Computed values

HSE06 predicts that monoclinic PtSe₂ (space group P2₁/c) (remark: doubtful: it includes the strain energy of another functional's geometry) has an E_f of -0.43 eV atom⁻¹.
PBEsol predicts that Pt8GaGe2 (space group Immm) has a DOS near EF (about ±0.4 eV) of 0.447 states/eV per atom, an isotropic shear modulus μ (Hill approximation) of 51.43 GPa, a Hill-averaged Young's modulus of 143.2 GPa, an isotropic Poisson ratio (VRH) of 0.392, a polycrystalline P-wave velocity of 4.053 km s⁻¹ and a transverse elastic wave velocity in the polycrystal of 1.709 km s⁻¹.
r2SCAN predicts that rhombohedral Sb₆TeO₁₂ (space group R3̄) has an E_f of -1.37 eV atom⁻¹.
vdW-DF2 predicts that 18R-SnSe₂ (at 2 GPa) has a cell volume per atom of 28.4 Å^3/atom. Experiment gives SnSe2 (P-3m1) at ambient pressure a volume of 25.64 Å³/atom (diffraction).
MN15-L predicts that cubic Pt₃Mo (space group Pm3̄m) has a computed bandgap of 0.00 eV.
SevenNet-l3i5 (machine-learned potential) predicts that hexagonal In₃AuPt₂Y₃ (space group P6̄2m) has an E_f of -0.94 eV atom⁻¹.
LDA predicts that Bi4Sb3Se (space group Pm) (on the lattice of Bi4As3Se) has a computed bandgap of 0.00 eV.
LDA gives cubic Co₃Ge (space group Fm3̄m) a cell volume per atom of 10.6 Å^3/atom.
r2SCAN+D3(BJ) gives C24H12 (space group P21/c) (at 3 GPa) a cell volume per atom of 8.2 Å^3/atom. Experimentally, C24H12 (P21/c) at ambient pressure has a volume of 9.92 Å³/atom (diffraction).
PBEsol predicts that FePbGe (space group Pbcm) has an E_f of 0.13 eV atom⁻¹.
mTASK predicts that trigonal Zn₃Cd₃SSe₅ (space group P3m1) has a reciprocal of the direction-averaged inverse hole effective mass of 0.516 m_0.
vdW-DF-cx gives orthorhombic PtLaGe₂ (space group Cmcm) (+3.6% uniaxial strain along [010]) a computed bandgap of 0.00 eV.
MACE-MPA-0 (machine-learned potential) predicts that rhombohedral AlCuS₂ (space group R3m) has an E_f of -0.73 eV atom⁻¹.
HSE06 gives tetragonal Os₄MnV₅ (space group P4/mmm) (on the lattice of V5MnFe4) a computed bandgap of 0.00 eV.
HSE06 predicts that RbKSnCl6 (space group I-4) has an E_f of -1.59 eV atom⁻¹.
HSE06 predicts that orthorhombic Al₄CuNiRh₂ (space group Amm2) (at 10 GPa) has a cell volume per atom of 12.2 Å^3/atom.